Benchmark for CsC2NS2O4F6 (C2/c)

Volume
- experiment: 16.60 Å³/atom (diffraction)
- calculated, HSE06+D3: 16.55 Å³/atom